Simulation summary

At the DFT-PBE level, tetragonal HfO3Sr (+2.25% strain applied along the [100] axis) shows a lattice constant c of 8.293 Å, a density of 7.415 g/cm³, a mean distance to the nearest neighbour of 2.198 Å, a shortest distance from Sr to its first shell of neighbours of 2.651 Å, a longest distance from Sr to its first shell of neighbours of 2.954 Å and a mean transverse strain of -0.509 %. As measured, unstrained HfO3Sr (perovskite) has a density of 7.74 g/cm³ (from unit-cell volume).

At the DFT-PBEsol level, AgCo in R-3m, #166 (remark: doubtful) shows a lattice constant c of 13.30 Å.

According to DFT-PBEsol, C5TaZr4 in I4/mmm, #139 (-0.8% strain applied along the [100] axis) has a lattice constant c of 23.11 Å, a density of 8.188 g/cm³, a mean distance to the nearest neighbour of 2.272 Å, a shortest distance from C to its first shell of neighbours of 2.218 Å, a longest distance from C to its first shell of neighbours of 2.393 Å and a mean transverse strain of 0.177 %.

At the DFT-PBE level, Al4W in I4/m, #87 (-2.4% biaxial strain parallel to (100)) shows a lattice constant c of 3.499 Å.

At the DFT-PBE level, HfO6Pb2Ti in P4mm, #99 (+0.75% biaxial strain parallel to (100)) (remark: doubtful) shows a lattice constant c of 4.330 Å.

At the DFT-PBE level, Sc2InHf2N5 in R-3m (-1% uniaxial strain along [11-20]) shows a lattice constant c of 43.48 Å, a density of 8.040 g/cm³, a mean distance to the nearest neighbour of 2.262 Å, a shortest distance from Sc to its first shell of neighbours of 2.260 Å, a longest distance from Sc to its first shell of neighbours of 2.284 Å and a mean transverse strain of 0.206 %.

According to DFT-PBE, NbSiC2 in R3m (remark: doubtful) has a lattice constant c of 16.70 Å.

At the DFT-PBE level, NbO4Ti in I-4m2, #119 (+0.75% strain applied along the [100] axis) shows a lattice constant c of 9.749 Å, a density of 4.506 g/cm³, a mean distance to the nearest neighbour of 2.005 Å, a shortest distance from Nb to its first shell of neighbours of 2.000 Å, a longest distance from Nb to its first shell of neighbours of 2.042 Å and a mean transverse strain of -0.311 %.

At the r2SCAN+D3(BJ) level, beta-MgCl2 in P-3m1 (+0.5% biaxial strain in the (0001) plane) (remark: doubtful) shows a lattice constant c of 5.811 Å. When unstrained MgCl2 (P-3m1) is measured, a = 3.641, c = 5.927 Å (diffraction).

At the rVV10 level, SnGe4SeTe4 in R3m (-1.2% biaxial strain in the (0001) plane) shows a lattice constant c of 56.33 Å, a density of 5.710 g/cm³, a mean distance to the nearest neighbour of 2.861 Å, a shortest distance from Se to its first shell of neighbours of 2.855 Å, a longest distance from Se to its first shell of neighbours of 3.208 Å and a strain normal to the (0001) plane of 1.421 %.

According to DFT-PBE, Fe2MnSi in R-3m, #166 (-3% biaxial strain parallel to (11-20)) (remark: doubtful) has a lattice constant c of 9.406 Å, a density of 7.715 g/cm³, a mean distance to the nearest neighbour of 2.334 Å, a shortest distance from Fe to its first shell of neighbours of 2.334 Å, a longest distance from Fe to its first shell of neighbours of 2.807 Å and a strain normal to the (11-20) plane of 1.990 %.

At the DFT-PBEsol level, CNZr2 in P4/mmm, #123 (+2.25% strain applied along the [100] axis) shows a lattice constant c of 4.593 Å, a density of 6.974 g/cm³, a mean distance to the nearest neighbour of 2.296 Å, a shortest distance from Zr to its first shell of neighbours of 2.296 Å, a longest distance from Zr to its first shell of neighbours of 2.325 Å and a mean transverse strain of -0.495 %.

According to DFT-PBEsol, Ba10Br4ClN5 in R-3m, #166 (+1.5% strain applied along the [11-20] axis) has a lattice constant c of 116.6 Å, a density of 5.220 g/cm³, a mean distance to the nearest neighbour of 2.924 Å, a shortest distance from N to its first shell of neighbours of 2.768 Å, a longest distance from N to its first shell of neighbours of 2.810 Å and a mean transverse strain of -0.464 %.

At the DFT-PBE level, Cs2ZrF4Cl2 in P4/mmm (remark: doubtful) shows a lattice constant c of 12.60 Å.

According to DFT-PBE, Au5Sb in R32, #155 (remark: doubtful) has a lattice constant c of 14.20 Å.

According to DFT-PBE, RuAl2 in I4/mmm (-1.5% uniaxial strain along [100]) has a lattice constant c of 8.513 Å, a density of 6.145 g/cm³, a mean distance to the nearest neighbour of 2.600 Å, a shortest distance from Ru to its first shell of neighbours of 2.600 Å, a longest distance from Ru to its first shell of neighbours of 3.168 Å and a mean transverse strain of 0.437 %. In the lab, unstrained RuAl2 (Fddd) shows a density of 6.206 g/cm³ (X-ray).

According to DFT-PBE, HfO4Ti in I-4m2, #119 (-1% biaxial strain parallel to (100)) has a lattice constant c of 10.06 Å, a density of 6.255 g/cm³, a mean distance to the nearest neighbour of 1.987 Å, a shortest distance from Hf to its first shell of neighbours of 2.020 Å, a longest distance from Hf to its first shell of neighbours of 2.174 Å and a strain normal to the (100) plane of 0.786 %. Experiment gives unstrained HfO4Ti (Pbcn) a density of 7.21 g/cm³.

According to DFT-PBEsol, wurtzite BeO in P63mc (+1.6% biaxial strain in the (10-10) plane) has a lattice constant c of 4.448 Å, a density of 2.943 g/cm³, a mean distance to the nearest neighbour of 1.648 Å, a shortest distance from Be to its first shell of neighbours of 1.648 Å, a longest distance from Be to its first shell of neighbours of 1.676 Å and a strain normal to the (10-10) plane of -0.762 %. As measured, unstrained BeO (bromellite, P63mc) has a density of 3.017 g/cm³ (single crystal, natural crystals, about 98% BeO). As measured, unstrained BeO (wurtzite, P63mc) has a = 2.7, c = 4.38 Å.

According to DFT-PBEsol, Al2NiRu in P4/mmm, #123 (-0.5% strain applied along the [100] axis) has a lattice constant c of 5.682 Å, a density of 7.098 g/cm³, a mean distance to the nearest neighbour of 2.532 Å, a shortest distance from Ni to its first shell of neighbours of 2.531 Å, a longest distance from Ni to its first shell of neighbours of 2.977 Å and a mean transverse strain of 0.154 %.

At the rev-vdW-DF2 level, SnPb4SSe4 in I4mm (+0.5% uniaxial strain along [100]) shows a lattice constant c of 30.50 Å, a density of 7.563 g/cm³, a mean distance to the nearest neighbour of 3.018 Å, a shortest distance from Pb to its first shell of neighbours of 2.966 Å, a longest distance from Pb to its first shell of neighbours of 3.157 Å and a mean transverse strain of -0.179 %.

According to DFT-PBEsol, BiLi2NbO6 in R-3, #148 (-3% biaxial strain parallel to (11-20)) has a lattice constant c of 13.87 Å, a density of 6.354 g/cm³, a mean distance to the nearest neighbour of 1.924 Å, a shortest distance from O to its first shell of neighbours of 1.896 Å, a longest distance from O to its first shell of neighbours of 2.098 Å and a strain normal to the (11-20) plane of 2.092 %.

According to DFT-PBEsol, LiMn4O8 in R-3m, #166 (remark: doubtful: the cell may not be fully relaxed) has a lattice constant c of 15.01 Å, a mean distance to the nearest neighbour of 1.923 Å, a shortest distance from O to its first shell of neighbours of 1.892 Å and a longest distance from O to its first shell of neighbours of 1.927 Å.

At the DFT-PBE level, ScTlS2 in P63/mmc (+1.2% biaxial strain in the (10-10) plane) shows a lattice constant c of 15.19 Å, a density of 5.442 g/cm³, a mean distance to the nearest neighbour of 2.763 Å, a shortest distance from Tl to its first shell of neighbours of 3.229 Å, a longest distance from Tl to its first shell of neighbours of 3.244 Å and a strain normal to the (10-10) plane of -0.753 %. As measured, unstrained ScTlS2 (P63/mmc) has a = 3.761, c = 14.942 Å (powder).

According to DFT (r2SCAN), Ag in R-3m (+3% uniaxial strain along [1-100]) has a lattice constant c of 21.36 Å, a density of 10.25 g/cm³, a mean distance to the nearest neighbour of 2.859 Å, a shortest distance from Ag to its first shell of neighbours of 2.859 Å, a longest distance from Ag to its first shell of neighbours of 2.946 Å and a mean transverse strain of -1.030 %. Measurements on unstrained Ag (phase not stated) find a density of 10.5 g/cm³ (293 K, cubic).